{"formula": "tetragonal Y₂Ti₂GeSi", "sg": "P4mm", "xc": "SOGGA11", "volume [Å³/atom]": 21.8}
{"formula": "rhombohedral TaNb₃V₆Al₂", "sg": "R3m", "xc": "BEEF-vdW", "volume [Å³/atom]": 15.4}
{"formula": "tetragonal NbVSi", "sg": "P4/nmm", "xc": "SCAN", "volume [Å³/atom]": 14.7}
{"formula": "rhombohedral TiNb₄", "sg": "R3̄m", "xc": "DFT (LDA)", "volume [Å³/atom]": 17.1}
{"formula": "rhombohedral ordered In₀.₆Al₀.₄As", "sg": "R3m", "xc": "DFT-r2SCAN", "volume [Å³/atom]": 26.2}
{"formula": "VNi2Al", "sg": "Fm-3m", "xc": "DFT-r2SCAN", "volume [Å³/atom]": 11.9}
{"formula": "orthorhombic Ru", "sg": "Cmcm", "xc": "DFT-r2SCAN", "volume [Å³/atom]": 13.5, "lab value": "Ru (P63/mmc): volume = 13.55 Å³/atom (diffraction)"}
{"formula": "tetragonal ordered In₀.₄Al₀.₆P", "sg": "I4̄m2", "case": "P = 1 GPa", "xc": "GFN1-xTB (tight binding)", "volume [Å³/atom]": 23.0}
{"formula": "Zr3Co6Al2In", "sg": "Immm", "xc": "DFT-PBEsol", "volume [Å³/atom]": 13.9}
{"formula": "orthorhombic MgZn₄S₄Se", "sg": "Imm2", "xc": "optPBE-vdW", "volume [Å³/atom]": 21.6}
{"formula": "orthorhombic TiCoCu", "sg": "Cmcm", "xc": "DFT-r2SCAN", "volume [Å³/atom]": 12.4}
{"formula": "hexagonal CaAuSb", "sg": "P6₃mc", "xc": "DFT-PBEsol", "volume [Å³/atom]": 23.7, "lab value": "CaAuSb (P63/mmc): volume = 23.85 Å³/atom (diffraction)"}
{"formula": "tetragonal ordered Ba₅In₀.₅Ga₀.₅", "sg": "I4/mmm", "xc": "DFT-PBEsol", "volume [Å³/atom]": 49.9}
{"formula": "Sr6Al4As5P3", "sg": "P1", "xc": "MACE-MPA-0 (machine-learned potential)", "volume [Å³/atom]": 26.4}
{"formula": "hexagonal LaAgPb", "sg": "P6₃mc", "xc": "PET-OMAD-S (machine-learned potential)", "volume [Å³/atom]": 26.5}
{"formula": "tetragonal TaVSn₂", "sg": "I4mm", "xc": "PET-OMat-S (machine-learned potential)", "volume [Å³/atom]": 21.3}
{"formula": "rhombohedral CaNi₂Si", "sg": "R3̄m", "xc": "rSCAN", "volume [Å³/atom]": 16.8, "lab value": "CaNi2Si (P63/mmc): volume = 17.16 Å³/atom (diffraction)"}
{"formula": "In2BNSb2", "sg": "Cm", "xc": "PET-OMat-S (machine-learned potential)", "volume [Å³/atom]": 22.5}
{"formula": "tetragonal Ca₂CuNiGe₂", "sg": "P4̄m2", "xc": "AM05", "volume [Å³/atom]": 19.1}
{"formula": "orthorhombic YNiB₂", "sg": "Amm2", "xc": "rev-vdW-DF2", "volume [Å³/atom]": 13.5}
{"formula": "trigonal InAl₂N₃", "sg": "P3m1", "case": "+1% uniaxial strain parallel to [0001]", "xc": "WC", "volume [Å³/atom]": 12.2}
{"formula": "tetragonal Y₂NiMg", "sg": "P4/mmm", "xc": "rMS-RPBEl", "volume [Å³/atom]": 23.9}
{"formula": "monoclinic MgB₂SeS₃", "sg": "Cm", "case": "under biaxial strain of +1.5% in the (100) plane", "xc": "PET-OMat-S+D3(BJ) (machine-learned potential)", "volume [Å³/atom]": 17.6}
{"formula": "Sr4BiAs", "sg": "Cmcm", "xc": "OFR2", "volume [Å³/atom]": 35.1}